Computed values

Compound & Symmetry & Case & lab value & Theory & Remark & Result \\
\hline
Al2SeS & P-6m2 & neutral Al-on-S antisite, 72-atom cell & - & PBE+D3(BJ) & - & total magnetization of the cell 1 Bohr magnetons; maximum site-projected spin moment 0.069 Bohr magnetons \\
InF3 & R-3c & neutral O at an interstitial site (O_i), 32-atom cell & undoped InF3 (R-3c): band gap = 8.2 eV & HSE06@PBE & - & theoretical max. energy gap near E_F 4.516 eV; theoretical E_gap (HOMO-LUMO) 4.516 eV \\
Hf5ZrN6 & C2/m & (100)-oriented surface, 6.8 Å film & - & rev-vdW-DF2 & doubtful & work function Φ 2.62 eV \\
NaAsF6 & - & (001) film, about 8 Å thick (on the ordered crystal's own axes), with Br for the outermost F & - & HSE06 & - & theoretical E_gap 4.50 eV \\
sillimanite (Al2SiO5) & - & - & band gap = 9.1 eV (single crystal, XPS valence edge plus core-level electron energy loss onset) & LDA & - & theoretical max. energy gap near E_F 5.116 eV; theoretical E_gap (HOMO-LUMO) 5.116 eV \\
wurtzite GaAs & - & (11-20)-oriented surface, 10.0 Å film & GaAs (F-43m): ionisation energy = 5.47 eV (vacuum-cleaved surface) & PBEsol & - & valence band maximum below the vacuum level 5.13 eV \\
MoGeO4 & Cmmm & (010) surface, 13.4 Å film & - & r2SCAN & not the ground state & average DOS within approximately ±0.2 eV of the Fermi level 0.235 states/eV per atom; degree of spin polarisation around E_F 78.09 %; maximum site-projected spin moment 1.361 Bohr magnetons \\
chalcopyrite AgAlSe2 & - & Al-site Hg (Hg_Al), 1 in 8 & - & PBE & doubtful & total magnetization of the cell 0.417 Bohr magnetons; maximum site-projected spin moment 0.029 Bohr magnetons \\
PtNiGe2 & P21/c & (010)-oriented surface, 8.9 Å film & - & PBEsol & - & mean distance to the closest neighbouring atom 2.395 Å; z_max − z_min of the slab's atomic positions 7.902 Å; separation of the closest pair of atoms 2.315 Å \\
HfTi2N3 & P-3m1 & - & - & PBEsol & - & unit-cell parameter a 3.061 Å; lattice parameter c 7.412 Å \\
BiSb3Se3Te3 & - & neutral Se-on-Te antisite (site 3 of 3) in a sheet, 20-atom cell, from the pure elements & - & PBE & - & ΔE_f -0.16 eV \\
Si8Ge3C3Sn2 & P3m1 & - & - & MACE-MPA-0 (machine-learned potential) & doubtful: it relaxed to a cell whose proportions differ from the given one's by over 8% & Hill-averaged shear modulus G_H 16.74 GPa; VRH-averaged elastic modulus E 46.45 GPa; elastic constant C11 84.27 GPa; elastic constant C12 45.15 GPa; elastic constant C13 74.98 GPa; elastic constant C33 120.5 GPa \\
hexagonal InN & - & (10-10)-oriented surface, 15.3 Å film & - & PBEsol+D3(BJ) & doubtful: it includes the strain energy of another functional's geometry & surface energy γ 1.68 J/m2 \\
ordered TaAs0.5P0.5 & Imm2 & (010)-oriented surface, 3.4 Å film & - & PBEsol & - & electron affinity χ 4.83 eV \\
SrCdGeTe4 & - & (100) thin film, about 13 Å thick (on the ordered crystal's own axes), with Se for the outermost Te & - & HSE06@PBE & - & valence band maximum below the vacuum level 5.77 eV \\
Ga2AlAs2Sb & P3m1 & (11-20) surface, 4.1 Å film & - & PBEsol & - & electron affinity χ 3.76 eV \\